Calculated properties

| crystal | symmetry | system | functional | result | experimental value |
|---|---|---|---|---|---|
| zinc-blende GaN | - | - | SevenNet-l3i5 (machine-learned potential) | E$_{f}$ -0.51 eV/atom | GaN (P63mc): formation enthalpy = -100 kJ/mol, or -0.54 eV/atom |
| RbOs2O6 | Fd-3m | - | PBEsol | cell volume per atom 14.5 Å³/atom | volume = 14.37 Å³/atom (300 K, diffraction) |
| cubic Mg$_{3}$CdSe$_{4}$ | P-43m, No. 215 | - | HSE06@PBE | calculated band-gap energy 2.79 eV | - |
| cubic Nb$_{6}$GaAl | Pm-3, No. 200 | - | PET-OMat-S (machine-learned potential) | cell volume per atom 17.6 Å³/atom | - |
| alpha-CsCl | Pm-3m, No. 221 | (001) in-plane biaxial strain of +1.5% | LDA | ⟨ε$_{∞}$⟩ 3.127 | unstrained CsCl (Pm-3m): electronic permittivity = 2.6 |
| rhombohedral NaLiAs$_{2}$F$_{12}$ | R-3m, No. 166 | - | PBEsol | electron effective mass 1.06 m₀ | - |
| α-AlH$_{3}$ | - | - | LDA | lowest zone-center optical phonon frequency (negative if imaginary) 272.9 cm^-1 | - |
| rhombohedral Ge$_{2}$BiSbSe$_{5}$ | R3m, No. 160 | - | optB88-vdW | E$_{f}$ -0.28 eV/atom | - |